DFT results

We ran GW (G0W0 from PBE) on rock-salt KCl [Fm-3m] (at 2 GPa) and found that its theoretical band gap E<sub>g</sub> is 8.33 eV. In the lab, KCl (Fm-3m) at ambient pressure shows a band gap of 8.4 eV (direct).
When the calcium fluoride CaF<sub>2</sub> [Fm-3m] (under 16 GPa) is calculated with PET-OMAD-S (machine-learned potential) (remark: without LO-TO splitting), the highest-frequency Γ mode without LO–TO splitting is 395 cm⁻¹. Measurements on CaF2 (fluorite, Fm-3m) at ambient pressure find a highest zone-centre phonon of 323 cm⁻¹ (single crystal, 300 K, Raman spectroscopy).
When Ir (uniaxial strain ∥ [001]: +2.4%) is calculated with PBE, the theoretical band gap E<sub>g</sub> is 0.00 eV. Experiment gives unstrained Ir (fcc, Fm-3m) a band gap of 0 eV (a metal, no gap).
We ran PBEsol+D3(BJ) on LiF [Fm-3m] (+0.5% biaxial strain in the (111) plane) and found that its effective mass of electrons is 0.88 m0.
When GaBAs<sub>2</sub> [I-42d] is calculated with SevenNet-0 (machine-learned potential), the bulk modulus B<sub>0</sub> is 81 GPa.
When SrNi2As2 [I4/mmm] is calculated with r2SCAN (remark: doubtful: it relaxed to a cell whose proportions differ from the given one's by over 8%), the theoretical band gap E<sub>g</sub> is 0.00 eV. Measurements on it find a band gap of 0 eV (a metal, no gap).
When Al<sub>4</sub>P<sub>3</sub>As [R3m] is calculated with PBEsol, the formation energy per atom is -0.53 eV/atom.
When the scandium aluminum nitride ScAl<sub>2</sub>N<sub>3</sub> [I-4m2] (uniaxial strain ∥ [110]: -1%) is calculated with PBEsol, the theoretical band gap E<sub>g</sub> is 2.34 eV.
We ran PBE on intermetallic Ta<sub>2</sub>CuAl [P4/mmm] and found that its D(E) averaged from about 0.2 eV below to about 0.2 eV above E<sub>F</sub> is 0.764 states/eV per atom and its Fermi velocity averaged over the Fermi surface is 3.490 10⁵ m/s.
We ran r2SCAN on intermetallic TiAgIn<sub>2</sub> [P3m1] and found that its D(E) averaged from about 0.2 eV below to about 0.2 eV above E<sub>F</sub> is 0.683 states/eV per atom, its Fermi velocity averaged over the Fermi surface is 2.865 10⁵ m/s, its Drude plasma energy ħω_p averaged over directions is 3.037 eV, its ab-plane unscreened plasma frequency is 3.542 eV, its Drude plasma energy ħω_p along the c axis is 1.605 eV and its directionally averaged resistivity–mean free path product is 22.24 10⁻¹⁶ Ω m².
When elpasolite Cs2NaYBr6 [Fm-3m] is calculated with PBEsol, the volume is 35.4 Å³/atom. Experimentally, Cs2NaYBr6 (Fm-3m) has a volume of 36.12 Å³/atom (diffraction).
When delta-Al3Ni2 [P-3m1] (at 6 GPa) is calculated with r2SCAN, the ρλ along the c-axis is 20.49 10⁻¹⁶ Ω m².
We ran r2SCAN on Si<sub>2</sub>GeSn [Fmm2] (remark: doubtful: the gap is so narrow that the bands may be crossed or inverted) and found that its theoretical band gap E<sub>g</sub> is 0.04 eV.
When B<sub>3</sub>N<sub>2</sub>P [I-4m2] is calculated with AM05, the volume is 7.6 Å³/atom.
We ran PBE on intermetallic Mg<sub>3</sub>CdAg<sub>4</sub> [Im-3m] and found that its theoretical band gap E<sub>g</sub> is 0.00 eV.
We ran rev-vdW-DF2 on BN [P-6m2] and found that its density ρ is 2.312 g/cc, its average nearest-neighbor distance is 1.450 Å, its cell length a is 2.512 Å and its d<sub>min</sub>(B–any atom) is 1.450 Å. In experiments on it, a = 2.504, c = 6.674 Å (α-BN, graphite type). In experiments on BN (cubic, F-43m), the density is 3.49 g/cm³ (polycrystal, compact pressed at 2440 C, no residual graphitic BN, water immersion).
We ran PBEsol on BaCuSF [P4/nmm] and found that its elastic constant C<sub>13</sub> is 54.13 GPa, its elastic constant C<sub>33</sub> is 99.70 GPa, its elastic constant C<sub>44</sub> is 39.83 GPa, its Poisson's ratio (Hill) is 0.299, its longitudinal sound velocity v<sub>l</sub> (polycrystalline) is 4.449 km s⁻¹ and its speed of sound (shear waves, polycrystal) is 2.380 km s⁻¹.
When In3AlSb4 [P-43m] is calculated with PET-OMAD-S (machine-learned potential), the bulk modulus B<sub>0</sub> is 42 GPa.
When Sr2ClF3 [Pn-3m] is calculated with LDA, the effective mass of electrons is 0.49 m0.
When zinc-blende ZnSe [F-43m] (-0.8% uniaxial strain along [001]) is calculated with PBE, the theoretical band gap E<sub>g</sub> is 1.21 eV. Measurements on unstrained ZnSe (F-43m) find a band gap of 2.58 eV (298 K, direct).
We ran PET-OMAD-S (machine-learned potential) on ZnGeN<sub>2</sub> [R-3m] and found that its bulk modulus B<sub>0</sub> is 212 GPa.
We ran PBEsol on LiZnN [F-43m] and found that its formation energy per atom is -0.35 eV/atom. In the lab, LiZnN (F-43m) shows a formation enthalpy of -137 kJ/mol (powder, high-temperature oxide melt drop solution calorimetry).
We ran PBEsol on intermetallic NbMo<sub>2</sub> [I4/mmm] and found that its elastic constant C<sub>13</sub> is 155.1 GPa, its elastic constant C<sub>33</sub> is 424.1 GPa, its elastic constant C<sub>44</sub> is 87.29 GPa, its Poisson's ratio (Hill) is 0.315, its longitudinal sound velocity v<sub>l</sub> (polycrystalline) is 6.282 km s⁻¹ and its speed of sound (shear waves, polycrystal) is 3.268 km s⁻¹.
We ran MACE-MPA-0 (machine-learned potential) on intermetallic MoPt [Pmma] (biaxially strained by +2.25% in the (010) plane, cell otherwise fixed) and found that its E<sub>strain</sub> is 29.64 meV/atom and its average in-plane stress (tensile positive) is 12.79 GPa.